Formula, Space group, Case, Method, Remark, Result, observed
C3Si3N8, R3, -, PET-OMat-S+D3(BJ) (machine-learned potential), -, lowest optical phonon at the zone centre (negative if imaginary) 164.5 cm⁻¹, -
HfZrS₄, -, "sheet, in-plane strain: +1.5%, biaxial", PBE, -, electron affinity 5.4 eV, -
B2 ZrRu, Pm-3m, at 4 GPa, r2SCAN, -, density of states within about 0.2 eV of the Fermi level 0.253 states/eV per atom, -
SbTe4, P4/mcc, on the lattice of NbTe4, vdW-DF-cx, doubtful, density of states within about 0.2 eV of the Fermi level 0.765 states/eV per atom, -
Mn₆AlBSb, "P6̄, no. 174", -, r2SCAN, doubtful: it includes the strain energy of another functional's geometry, energy of formation 0.0 eV per atom, -
Zr₃Ti₂N₅, "C2/m, no. 12", applied [001]–[010] shear of +2.25%, revPBE, -, density of states within about 0.2 eV of the Fermi level 0.392 states/eV per atom, -
ZrTaNb2N4, P-6m2, -1.5% uniaxial strain along [0001], r2SCAN, -, "density of states within about 0.2 eV of the Fermi level 0.240 states/eV per atom; energy relative to the unstrained cell 4.682 meV/atom; uniaxial stress, positive in tension -8.913 GPa", -
LiMnNBr, "P6̄m2, no. 187", pressure: 4 GPa, vdW-DF-cx, -, net moment 0.6 μB per atom, -
TaNbCo₆, "P6̄m2, no. 187", -, PBE, -, density of states within about 0.2 eV of the Fermi level 0.906 states/eV per atom, -
Zn₃SeTe₂, "I4̄m2, no. 119", -, HSE06, -, computed smallest direct gap 2.113 eV, -
Bi₂Sr₂MgCu₂O₈, "I4/mmm, no. 139", pressure: 1.5 GPa, PBE+D3(BJ), -, change in volume -1.617 %, -
GaSe, "Fm3̄m, no. 225", -, PBE+D3(BJ), -, volume 20 Å³ per atom, GaSe (P63/mmc): volume 24.13 Å³/atom (diffraction)
Ga₃AlAs₄, "Amm2, no. 38", pressure: 1.5 GPa, GLLB-SC, -, computed band gap 1.5 eV, "Ga0.75Al0.25As (alloy, F-43m): band gap 1.81 eV (film, 300 K, direct, reflectivity)"
ε-ZrH2, I4/mmm, at 4 GPa, PBEsol, -, "density of states within about 0.2 eV of the Fermi level 0.178 states/eV per atom; Drude plasma energy (mean over directions) 3.845 eV; Drude plasma energy (in the basal plane) 3.797 eV; Drude plasma energy (along c) 3.939 eV; resistivity times mean free path, ρλ (mean over directions) 19.48 10⁻¹⁶ Ω m²; resistivity times mean free path, ρλ (in the basal plane) 19.98 10⁻¹⁶ Ω m²", -
PtPdGeSi, "Pm, no. 6", -, AM05, doubtful: it includes the strain energy of another functional's geometry, energy of formation -0.6 eV per atom, -
HfRhGe, P-62m, -, r2SCAN, -, volume 16 Å³ per atom, -